Calculations on CZTS [I$\bar{4}$] (uniaxial strain ε = +1.5% along [100]) with revPBE+D3(BJ) yield a volume of 19.8 Å^3/atom. In experiments on unstrained Cu2ZnSnS4 (I-4), the volume is 20.02 Å³/atom (293 K, diffraction).
Calculations on ordered Ga$_{0.5}$Al$_{0.5}$N [P3m1] with PET-OMAD-S (machine-learned potential) yield a volume of 10.9 Å^3/atom.
With MACE-MPA-0 (machine-learned potential), we obtain for γ-Nb$_4$N$_3$ ((001)-plane biaxial strain: +3%) a volume of 12.6 Å^3/atom.
Calculations on C1 O6 Sn2 [C222] (at 12 GPa) with PET-OMat-S (machine-learned potential) yield a volume of 13.3 Å^3/atom.
Calculations on ordered KCl$_{0.5}$I$_{0.5}$ [Amm2] with rev-vdW-DF2 yield a volume of 36.3 Å^3/atom.
With PBE, we obtain for Au4 Bi1 In7 [Amm2] ((100)-plane biaxial strain: +2.4%) a volume of 26.0 Å^3/atom.
Calculations on FeB-type titanium monosilicide with PET-MAD-S 1.6 (machine-learned potential) yield a volume of 14.8 Å^3/atom.
Calculations on CSi3 [R3m] (+1.2% biaxial strain in the (0001) plane) with MACE-MPA-0 (machine-learned potential) yield a volume of 14.9 Å^3/atom.
Calculations on Hf1 Ni1 Si4 Ti2 [Pm] (uniaxial strain ε = -0.5% along [001]) with PBEsol yield a volume of 14.4 Å^3/atom.
Calculations on SiGe [P3m1] (-1.5% uniaxial strain along [1-100]) with PBE yield a volume of 21.9 Å^3/atom.
Calculations on Co3 Cu5 [P$\bar{6}$m2] with PBEsol yield a volume of 11.9 Å^3/atom.
With PET-OMAD-S (machine-learned potential), we obtain for Mo1 Nb1 Si8 W2 [P2/m] ((010)-plane biaxial strain: +1%) a volume of 13.8 Å^3/atom.
Calculations on CuNi [P-6m2] (at 5 GPa) with EAM (force field) yield a volume of 11.1 Å^3/atom.
Calculations on Cd1 O2 Pb1 [P4mm] with vdW-DF-C09 yield a volume of 16.7 Å^3/atom.
With PBE, we obtain for PdNi3Si4 [Pm] a volume of 13.0 Å^3/atom.
Calculations on tellurium [Pm$\bar{3}$m] with rSCAN yield a volume of 32.3 Å^3/atom. In the lab, Te (P3221) shows a volume of 33.77 Å³/atom (diffraction).
With Stillinger-Weber (force field), we obtain for ordered ZnS$_{0.5}$Se$_{0.5}$ [P3m1] ((0001)-plane biaxial strain: +1.5%) a volume of 21.8 Å^3/atom.
With PBEsol, we obtain for trechmannite (AgAsS$_2$) ((0001)-plane biaxial strain: -2%) a volume of 20.5 Å^3/atom. When unstrained AgAsS2 (R-3) is measured, the volume is 21.44 Å³/atom (diffraction).
With SevenNet-l3i5 (machine-learned potential), we obtain for B1 C2 Ge2 [I4/mmm] a volume of 11.2 Å^3/atom.
With GFN1-xTB (tight binding), we obtain for gallium arsenide ((110)-plane biaxial strain: +2%) a volume of 24.8 Å^3/atom. As measured, unstrained GaAs (F-43m) has a volume of 22.59 Å³/atom (diffraction).
With PBEsol+D3(BJ), we obtain for lead tetrafluoride [I4/mmm] (at 8 GPa) a volume of 12.2 Å^3/atom. In experiments on PbF4 (I4/mmm) at ambient pressure, the volume is 14.48 Å³/atom (diffraction).
Calculations on C1 N2 Nb2 W1 [P3m1] with MACE-MPA-0 (machine-learned potential) yield a volume of 10.7 Å^3/atom.
Calculations on CdI2-type hafnium disulfide ((0001)-plane biaxial strain: -1%) with PET-OMat-S+D3(BJ) (machine-learned potential) yield a volume of 21.1 Å^3/atom.
With Stillinger-Weber (force field), we obtain for Cd1 S4 Te1 Zn4 [R3m] a volume of 22.6 Å^3/atom.
Calculations on MgCdAl4O8 [F-43m] with SevenNet-0 (machine-learned potential) yield a volume of 10.3 Å^3/atom.
Calculations on CaF2-type nickel disilicide (uniaxial strain ε = -3% along [001]) with PBEsol yield a volume of 13.0 Å^3/atom. Experiment gives unstrained NiSi2 (Fm-3m) a volume of 13.17 Å³/atom (diffraction).
With PBE, we obtain for GaSb [Pm-3m] a volume of 23.6 Å^3/atom.
Calculations on mercury sulfide [P6$_3$mc] with PET-MAD-S 1.6 (machine-learned potential) yield a volume of 26.1 Å^3/atom. In the lab, HgS (F-43m) shows a volume of 25.05 Å³/atom (diffraction).
With MACE-MPA-0 (machine-learned potential), we obtain for Co1 Fe2 Rh1 [Cmmm] ((100)-plane biaxial strain: +1%) a volume of 12.8 Å^3/atom.
With PET-MAD-S 1.6 (machine-learned potential), we obtain for Cd1 Ge1 Pb1 Te4 [I$\bar{4}$] a volume of 39.0 Å^3/atom.
Calculations on Ca1 O6 Sr1 Ti2 [Amm2] with PBEsol yield a volume of 11.7 Å^3/atom.
With rSCAN, we obtain for WC-type VN [P-6m2] a volume of 8.5 Å^3/atom. As measured, VN (Fm-3m) has a volume of 8.77 Å³/atom (diffraction).